Simulation summary

dilithium peroxide (No. 131) | MACE-MPA-0 (machine-learned potential) | cell volume per atom: 11.3 Å³/atom; vs measured: LiO (P63/mmc): volume = 8.37 Å³/atom (diffraction)
NaNbO3 (R3c) | LDA | cell volume per atom: 11.5 Å³/atom; vs measured: volume = 11.93 Å³/atom (84 K, diffraction)
Bi2Sb4Te9 (P-3m1), -1.5% biaxial strain in the (0001) plane | PET-MAD-S 1.6+D3(BJ) (machine-learned potential) | cell volume per atom: 33.1 Å³/atom
NbO4V (No. 119) | SevenNet-l3i5 (machine-learned potential) | cell volume per atom: 12.9 Å³/atom